Calculated properties

crystal; space group; system; theory; remark; result; expt.
PtCu2Al; C2/m; -2% uniaxial strain along [100]; PBE; -; "near-Fermi-level density of states (DOS, window half-width ≈ 0.2 eV) 0.308 states/eV per atom; average Fermi velocity 8.249 10⁵ m/s; elastic strain energy 2.023 meV/atom; stress along the uniaxial loading direction (positive for tension) -2.551 GPa"; -
PbSi4C7; P-6; -; PBE+D3(BJ); -; calculated minimum direct energy gap 0.237 eV; -
YScAlN3; P3m1; -; PBE; without LO-TO splitting; highest Γ-point phonon frequency 647 1/cm; -
InBSb₂; R3m; -; PBE; -; atomic volume 27.3 Å³ per atom; -
Ag₅NiSn₂; Pmm2; ε_[100] = -2%, uniaxial; PET-OMat-S (machine-learned potential); -; atomic volume 18.2 Å³ per atom; -
AlP; P6₃/mmc; -; rev-vdW-DF2; without LO-TO splitting; highest Γ-point phonon frequency 532 1/cm; -
β-Si₃N₄; P6₃/m; ε_[0001] = +1.6%, uniaxial; PBE; -; "lattice constant a 7.639 Å; lattice constant c 2.972 Å; density 3.102 g/cm^3; mean NN distance 1.744 Å; shortest Si nearest-neighbour distance 1.742 Å; maximum distance from Si to its first-shell neighbors 1.760 Å"; unstrained Si3N4 (β, P63/m): a = 7.608, c = 2.911 Å, density = 3190 kg/m³ (theoretical pore-free density)
IrCo₃; P6̄m2; -; SCAN; -; "near-Fermi-level density of states (DOS, window half-width ≈ 0.2 eV) 0.878 states/eV per atom; average Fermi velocity 3.433 10⁵ m/s; near-EF spin polarization -34.39 %; largest local spin magnetic moment μ_spin 1.920 μ_B"; -
Na2H2NI; Pm; -; PBEsol; -; formation energy from the elements -0.51 eV atom⁻¹; -
Sc₂GaN₃; P3̄m1; at the lattice parameters of Sc₂AlN₃; PBE; -; electron band mass 0.39 m0; -
hcp Y; -; -; MEAM (force field); without LO-TO splitting; highest Γ-point phonon frequency 139 1/cm; -
ReMoS₄; -; 2D sheet, uniaxially strained in-plane by +1.6%, normal to a shortest lattice vector, remaining dimensions unchanged; r2SCAN; -; work function 4.66 eV; -
Li₅TaO₅; C2/m; ε_[100] = +0.75%, uniaxial; rVV10; -; calculated VBM–CBM gap 3.68 eV; -
zinc-blende HfN; -; -; LDA; doubtful; average Fermi velocity 7.370 10⁵ m/s; -
WMoTe4; Pmn21; -0.5% biaxial strain in the (001) plane; PBE+D3(BJ); -; atomic volume 24.4 Å³ per atom; -
InN; -; -; PBEsol; without LO-TO splitting; highest Γ-point phonon frequency 562 1/cm; InN (F-43m): highest zone-centre phonon = 457 cm⁻¹ (film, Raman scattering)